Computed values

wurtzite HgSe (P63mc) by DFT-PBEsol → volume per atom 28.9 A^3/atom [lab value: HgSe (F-43m): volume 28.15 Å³/atom (diffraction)]
ordered Cd₀.₂₅Zn₀.₇₅S (P3m1) by DFT (r2SCAN) → volume per atom 20.9 A^3/atom
delafossite ScCuO₂ (R3̄m), -3.6% uniaxial strain along [0001] by DFT-PBEsol → volume per atom 12.5 A^3/atom [lab value: unstrained ScCuO2 (R-3m): volume 12.75 Å³/atom (diffraction)]
SnSi₂ (I4₁/amd) by DFT-PBEsol → volume per atom 24.4 A^3/atom
3R-YCuO₂ by SG4 → volume per atom 15.1 A^3/atom
LaNbSi₃ (P6₃/mmc) by DFT (LDA) → volume per atom 18.8 A^3/atom
LaY₂Rh₃C₆ (C2) by hybrid DFT (HSE06) → volume per atom 13.8 A^3/atom
γ-Y₂Si₂O₇ by DFT-PBEsol → volume per atom 12.8 A^3/atom [lab value: Y2Si2O7 (C2/m): volume 12.91 Å³/atom (100 K, diffraction)]
Au2In3Sn (P-4m2) by DFT (r2SCAN) → volume per atom 24.0 A^3/atom
Z-phase TaCrN (P4/nmm), +0.75% biaxial strain in the (001) plane by DFT (r2SCAN) → volume per atom 11.1 A^3/atom
Ca2SnO4 (Pbam) by DFT-PBEsol → volume per atom 12.9 A^3/atom [lab value: volume 13.02 Å³/atom (diffraction)]
CsAgCdO₂ (C2/m) by r2SCAN+rVV10 → volume per atom 20.2 A^3/atom
K₂HgTe₂ (I4/mmm) by DFT-PBEsol → volume per atom 44.8 A^3/atom
ordered In₀.₂Ga₀.₈Sb (R3m) by HSE12s → volume per atom 30.1 A^3/atom
Li2AgSO4F (P-42m) by DFT-PBEsol → volume per atom 11.6 A^3/atom
LiCuGa₂Se₄ (I4̄), -0.75% uniaxial strain along [110] by PET-MAD-S 1.6 (machine-learned potential) → volume per atom 22.4 A^3/atom